Calculated properties

Crystal & Space group & Case & lab value & Functional & Result \\
\hline
SrO$_{2}$ & Cmcm, No. 63 & - & SrO2 (I4/mmm): density = 4.78 g/cm³ & r2SCAN meta-GGA & unit cell dimension a 5.156 Å; lattice parameter b 8.266 Å; lattice parameter c 4.893 Å; ρ$_{calc}$ 3.810 g cm⁻³; average distance from each atom to its closest neighbor 1.831 Å; minimum first-shell distance around O 1.496 Å \\
AlB2P3 & P3m1 & +1.5% uniaxial strain along [0001] & - & HSE06 hybrid DFT & unit cell dimension a 3.385 Å; lattice parameter c 8.722 Å; ρ$_{calc}$ 2.715 g cm⁻³; average distance from each atom to its closest neighbor 2.037 Å; minimum first-shell distance around Al 2.234 Å; longest Al–neighbour distance in the first coordination sphere 2.408 Å \\
Au$_{2}$SnGeAs$_{2}$ & P1, No. 1 & - & - & GGA-PBEsol & unit cell dimension a 4.941 Å; lattice parameter b 4.945 Å; lattice parameter c 6.464 Å; ρ$_{calc}$ 8.892 g cm⁻³; average distance from each atom to its closest neighbor 2.505 Å \\
Al2GaInN4 & #111 & +2.4% equibiaxial strain in (110) & - & r2SCAN meta-GGA & unit cell dimension a 4.585 Å; lattice parameter c 4.667 Å; ρ$_{calc}$ 4.989 g cm⁻³; average distance from each atom to its closest neighbor 1.961 Å; minimum first-shell distance around Ga 1.992 Å; longest Ga–neighbour distance in the first coordination sphere 2.009 Å \\
SrYAgSe$_{3}$ & C2/m, No. 12 & - & - & r2SCAN meta-GGA & unit cell dimension a 18.12 Å; lattice parameter b 4.129 Å; lattice parameter c 8.644 Å; ρ$_{calc}$ 5.499 g cm⁻³; average distance from each atom to its closest neighbor 2.822 Å; cell angle beta (conventional cell) 103.2 deg \\
HfMo$_{3}$S$_{6}$Te$_{2}$ & P3m1, No. 156 & - & - & r²SCAN+D3(BJ) & unit cell dimension a 3.348 Å; lattice parameter c 25.38 Å; ρ$_{calc}$ 6.159 g cm⁻³; average distance from each atom to its closest neighbor 2.496 Å \\
LaRhPt & Imma, No. 74 & - & - & r2SCAN meta-GGA & unit cell dimension a 5.433 Å; lattice parameter b 5.501 Å; lattice parameter c 7.736 Å; ρ$_{calc}$ 12.55 g cm⁻³; average distance from each atom to its closest neighbor 2.883 Å \\
InAl2NP2 & I-4m2 & -1.5% uniaxial strain along [001] & - & r2SCAN meta-GGA & unit cell dimension a 3.748 Å; lattice parameter c 15.09 Å; ρ$_{calc}$ 3.833 g cm⁻³; average distance from each atom to its closest neighbor 2.203 Å; minimum first-shell distance around P 2.319 Å; longest P–neighbour distance in the first coordination sphere 2.475 Å \\
ZrTiSe$_{4}$ & P2/m, No. 10 & - & - & rVV10 & unit cell dimension a 6.101 Å; lattice parameter b 3.707 Å; lattice parameter c 6.425 Å; ρ$_{calc}$ 5.199 g cm⁻³; average distance from each atom to its closest neighbor 2.627 Å; cell angle beta (conventional cell) 90.08 deg \\
CaAu2 & Imma & - & a = 4.6, b = 7.085, c = 8.055 Å (diffraction, on the paper's own axes) & GGA-PBEsol & unit cell dimension a 4.586 Å; lattice parameter b 6.980 Å; lattice parameter c 8.145 Å; ρ$_{calc}$ 11.06 g cm⁻³; average distance from each atom to its closest neighbor 2.845 Å \\
Pb$_{4}$SnSe$_{2}$Te$_{3}$ & R3m, No. 160 & - & - & GGA-PBEsol & unit cell dimension a 4.437 Å; lattice parameter c 54.32 Å; ρ$_{calc}$ 8.007 g cm⁻³; average distance from each atom to its closest neighbor 3.112 Å \\
Cu$_{2}$HgSiSeS$_{2}$Te & Cm, No. 8 & ε_[100] = -1%, uniaxial & - & HSE06 hybrid DFT & unit cell dimension a 8.093 Å; lattice parameter b 8.064 Å; lattice parameter c 6.757 Å; ρ$_{calc}$ 5.812 g cm⁻³; average distance from each atom to its closest neighbor 2.313 Å; minimum first-shell distance around Se 2.293 Å \\
Sr$_{2}$CuO$_{4}$ & I4/mmm, No. 139 & - & a = 3.795, c = 12.507 Å (oxygen content 4-δ) & r2SCAN meta-GGA & unit cell dimension a 3.851 Å; lattice parameter c 12.25 Å; ρ$_{calc}$ 5.535 g cm⁻³; average distance from each atom to its closest neighbor 2.080 Å; minimum first-shell distance around O 1.911 Å; longest O–neighbour distance in the first coordination sphere 1.926 Å \\
CaLaRu$_{2}$Sn$_{2}$ & P4mm, No. 99 & +3% isotropic strain within the (001) plane & - & r2SCAN meta-GGA & unit cell dimension a 4.729 Å; lattice parameter c 6.855 Å; ρ$_{calc}$ 6.699 g cm⁻³; average distance from each atom to its closest neighbor 2.852 Å; minimum first-shell distance around Ru 2.726 Å; longest Ru–neighbour distance in the first coordination sphere 2.727 Å \\
V$_{3}$Mo & C2/m, No. 12 & - & - & GGA-PBEsol & unit cell dimension a 5.195 Å; lattice parameter b 8.483 Å; lattice parameter c 3.005 Å; ρ$_{calc}$ 7.646 g cm⁻³; average distance from each atom to its closest neighbor 2.576 Å; average bond length from V to its 8 closest atoms 2.604 Å \\
scheelite-type CaMoO4 & I41/a & - & a = 5.226, c = 11.43 Å (scheelite, 298 K, X-ray diffraction), density = 4.34 g/cm³ (powellite) & HSE06 hybrid DFT & unit cell dimension a 5.240 Å; lattice parameter c 11.46 Å; ρ$_{calc}$ 4.222 g cm⁻³; average distance from each atom to its closest neighbor 1.879 Å; minimum first-shell distance around O 1.762 Å; longest O–neighbour distance in the first coordination sphere 1.762 Å \\